First-principles data

Ni$_2$PtTeO$_6$ in R3
functional: MACE-MPA-0 (machine-learned potential)
B$_0$: 153 GPa

wurtzite InN in P63mc
functional: DFT (r2SCAN)
B$_0$: 139 GPa
observed: bulk modulus 125.5 GPa (wurtzite, X-ray diffraction)

B2 IrAl in Pm-3m
functional: MACE-MPA-0 (machine-learned potential)
B$_0$: 266 GPa

BaSrHfTiO6 in F-43m
functional: DFT (PBE)
B$_0$: 162 GPa

titanium in P6/mmm
functional: DFT (PBEsol)
B$_0$: 120 GPa
observed: bulk modulus 111 GPa (polycrystal, resonant ultrasound)

ordered GeSe$_{0.4}$Te$_{0.6}$ in R$\bar{3}$m
functional: PET-OMat-S (machine-learned potential)
B$_0$: 46 GPa

Ni$_4$Co$_2$FeMn in P$\bar{4}$m2
functional: PET-OMat-S (machine-learned potential)
B$_0$: 175 GPa

fcc platinum
functional: DFT (r2SCAN)
B$_0$: 274 GPa
observed: bulk modulus 279 GPa

wurtzite cadmium telluride in P6$_3$mc
functional: DFT (r2SCAN)
B$_0$: 40 GPa
observed: CdTe (cubic ZnS type, F-43m): bulk modulus 42 GPa (mean cation polyhedral modulus, equals crystal's by symmetry)

AlTi$_3$N$_4$ in Pm$\bar{3}$m, using the Sc$_3$AlN$_4$ cell parameters
functional: DFT (PBEsol)
B$_0$: 141 GPa

CdKCsSe$_2$ in P$\bar{4}$m2
functional: MACE-MPA-0 (machine-learned potential)
B$_0$: 21 GPa

Au in Fm-3m
functional: DFT (PBEsol)
B$_0$: 176 GPa
observed: bulk modulus 173.2 GPa (298 K, isothermal)

SnGeO$_3$ in R32
functional: DFT (PBE)
B$_0$: 135 GPa

SnCuAg$_2$ in P2$_1$/m
functional: PET-OMat-S (machine-learned potential)
B$_0$: 83 GPa

Sn$_2$Ni$_3$Sb$_2$ in C2/m
functional: PET-OMat-S (machine-learned potential)
B$_0$: 95 GPa

Nb$_2$Hf in Fd$\bar{3}$m
functional: SevenNet-l3i5 (machine-learned potential)
B$_0$: 139 GPa

LiBi8InTe14 in P2/m
functional: GFN1-xTB (tight binding)
B$_0$: 67 GPa

ordered Mg$_{0.5}$Hg$_{0.5}$S$_{0.625}$Se$_{0.375}$ in R3m
functional: PET-OMat-S (machine-learned potential)
B$_0$: 48 GPa

ordered HgSe$_{0.4}$Te$_{0.6}$ in I$\bar{4}$m2
functional: Stillinger-Weber (force field)
B$_0$: 46 GPa

ordered InAs$_{0.5}$Sb$_{0.5}$ in P$\bar{4}$m2
functional: DFT (PBE)
B$_0$: 43 GPa

ordered Sn$_{1.5}$Si$_{1.5}$N$_4$ in Pm
functional: PET-OMat-S (machine-learned potential)
B$_0$: 132 GPa

Li9Si4 in P63/mmc
functional: MACE-MPA-0 (machine-learned potential)
B$_0$: 40 GPa

ordered PbS$_{0.5}$Se$_{0.5}$ in R$\bar{3}$m
functional: DFT (PBEsol)
B$_0$: 57 GPa

SrRuO3 in C2/m
functional: MACE-MPA-0 (machine-learned potential)
B$_0$: 115 GPa
observed: SrRuO3 (orthorhombic perovskite, Pnma): bulk modulus 192 GPa (powder, 300 K, high-pressure XRD equation of state)